cubic potassium tantalate (space group Pm$\bar{3}$m), uniaxial strain ∥ [111]: -3% by DFT (PBE) (remark: doubtful: the result may have an error that comes from the set-up or the analysis) → average electron effective mass 0.40 m0 [lab value: unstrained KTaO3 (perovskite, Pm-3m): electron mass 0.8 m_e (density-of-states, Seebeck coefficient)]
hexagonal Pt$_{7}$Si$_{4}$ (space group P$\bar{6}$m2) by PW91 → electronic density of states near the Fermi level (within about 0.4 eV) 0.405 states/eV per atom
HfPtS4, sheet by DFT (PBE) → valence band maximum below the vacuum level 5.96 eV
orthorhombic Cd$_{4}$S$_{3}$Se (space group Pmm2), (001) biaxial strain, ε = -0.8% by DFT (PBE) → maximum distance from Cd to its first-shell neighbors 2.663 Å, lattice strain Δd/d$_{0}$ of the (001) planes 1.113 %
TaW4C5 (space group P-6m2), +3% biaxial strain in the (0001) plane by DFT (PBEsol) → volume 11.0 Å³/atom
rhombohedral Rb$_{2}$SBr$_{3}$I$_{3}$ (space group R3m) by DFT (LDA) (remark: doubtful) → average electron effective mass 0.20 m0
rhombohedral Li$_{2}$VBiO$_{6}$ (space group R3), (0001) biaxial strain, ε = +2% by GW (G0W0@PBE) → computed lowest direct band-gap energy E$_{dir}$ 2.294 eV
rhombohedral zinc germanium nitride (space group R3m) by PET-OMat-S+D3(BJ) (machine-learned potential) → arithmetic mean of the Voigt and Reuss shear moduli 79.37 GPa, VRH-averaged elastic modulus E 202.2 GPa, C$_{11}$ 276.2 GPa, C$_{12}$ 99.13 GPa, C$_{13}$ 72.26 GPa, C$_{33}$ 302.1 GPa
LiAuTaCl6 (space group R3), at 1.5 GPa by DFT (r2SCAN) → electronic density of states near the Fermi level (within about 0.2 eV) 0.598 states/eV per atom
tetragonal Ba$_{2}$ZrTiO$_{6}$ (space group P4/mmm), uniaxial strain ∥ [110]: -1.5% by DFT (r2SCAN) → computed energy gap 2.24 eV [lab value: unstrained Ba2ZrTiO6 (alloy, Pm-3m): band gap 3.3 eV (diffuse reflectance)]
tetragonal YSc$_{4}$N$_{5}$ (space group I4/m) by PET-MAD-S 1.6 (machine-learned potential) → heat of formation -2.14 eV/atom
rhombohedral Zn$_{2}$SnGeO$_{6}$ (space group R3), uniaxial strain ∥ [0001]: -1% by DFT (LDA) → unit cell dimension a 5.131 Å, unit-cell parameter c 13.55 Å, D$_{calc}$ 6.743 g/cm³, average nearest-neighbor distance 1.934 Å, shortest center-to-vertex distance in the O coordination polyhedron 1.872 Å, maximum distance from O to its first-shell neighbors 2.290 Å
cubic Zr$_{4}$Co$_{4}$Sb$_{3}$As (space group P$\bar{4}$3m) by PET-OMat-S (machine-learned potential) → isotropic aggregate V$_{P}$ 5.547 km/s, transverse acoustic velocity v$_{T}$ in polycrystalline form 3.210 km/s, elastic-constant Debye temperature T$_{D}$ 402.1 K
hexagonal ZrSiC$_{2}$ (space group P6$_{3}$mc) by DFT (PBEsol) → C$_{13}$ 124.5 GPa, C$_{33}$ 253.1 GPa, C$_{44}$ 16.15 GPa
fluorite-type nickel disilicide by RPBE → electronic density of states near the Fermi level (within about 0.2 eV) 0.304 states/eV per atom, ⟨v$_{F}$⟩ 6.865 10⁵ m/s
tetragonal CdAlS$_{2}$F (space group P4/mmm) by PET-MAD-S 1.6 (machine-learned potential) → frequency of the lowest Γ-point optical mode (negative values denote imaginary frequencies) -184.8 1/cm